First-principles data

- InGa2P3 (C2221), on the lattice of InGa2As3: HSE06 hybrid DFT theoretical band gap 1.30 eV
- Ag1 Au1 Ba1 Se4 Si1 (C2, #5): DD-r2SCANH theoretical band gap 1.79 eV
- ordered Mg0.75Zn0.25O (P3m1, #156): PBE0 theoretical band gap 4.55 eV
- magnesium silicide Mg2Si3 (Pnnm, #58): rev-vdW-DF2 (remark: doubtful: the cell isn't fully relaxed) theoretical band gap 0.00 eV
- Zr-Au compound Zr7Au (P4/mmm, #123), lattice fixed to that of Nb7Au: mBEEF theoretical band gap 0.00 eV
- K2P2SO5 (Imm2): HISS theoretical band gap 6.23 eV
- V-Rh compound V3Rh5 (Amm2, #38): HSE06 hybrid DFT theoretical band gap 0.00 eV
- Cu4 Ge1 S6 Sn1 (Cm, #8), +1% equibiaxial strain in (100): HSE06 hybrid DFT theoretical band gap 0.70 eV
- yttrium scandium aluminum nitride YScAlN3 (P3m1, #156), +0.8% uniaxial strain parallel to [1-100]: N12 theoretical band gap 0.21 eV
- In6 P1 Sb5 (Pmm2, #25): HSE06 hybrid DFT theoretical band gap 0.16 eV
- barium magnesium fluoride Ba2MgF6 (I4/mmm, #139), +1.5% equibiaxial strain in (001), other strain components zero: B1WC theoretical band gap 8.62 eV
- α-Ti (P6_3/mmc, #194), under +3% shear between [11-20] and [1-100]: SCAN theoretical band gap 0.00 eV; vs measured: unstrained Ti (P63/mmc): band gap 0 eV (a metal, no gap)
- sphalerite ZnSe: RS-DDH theoretical band gap 2.34 eV; vs measured: band gap 2.69 eV (direct)
- nickel tungsten boride Ni3WB4 (Cm, #8): HSE06 hybrid DFT theoretical band gap 0.00 eV
- V-Mn compound VMn3 (Pm-3m, #221): HSE06 hybrid DFT theoretical band gap 0.00 eV
- ordered In0.6Al0.4As (R3m, #160), +3% uniaxial strain parallel to [0001]: GW (G₀W₀@r2SCAN) theoretical band gap 0.82 eV
- Al1 B1 P1 Sb1 (P3m1, #156), -1% equibiaxial strain in (0001): SCAN0 theoretical band gap 1.97 eV
- ordered Sn0.5Ge0.5O2 (Cmmm, #65), +3% equibiaxial strain in (001): evGW@r2SCAN theoretical band gap 3.31 eV
- silver germanide Ag2Ge (P-1, #2): HSEsol theoretical band gap 0.00 eV
- Ga2 O7 Si2 (C2/m, #12), lattice fixed to that of Al2Si2O7: HSE06 hybrid DFT theoretical band gap 6.29 eV
- ordered Si0.5Ge0.5O2 (Cc, #9), +1.6% equibiaxial strain in (001), other strain components zero: r2SCAN+D3(BJ) theoretical band gap 5.34 eV
- sodium iron bromide Na2FeBr4 (Cmmm, #65): PBEsol+SOC theoretical band gap 0.00 eV
- Pd-Al compound Pd3Al (I4/mcm, #140): HSE06 hybrid DFT theoretical band gap 0.00 eV
- SrNi2Si (R-3m): HSE06 hybrid DFT theoretical band gap 0.00 eV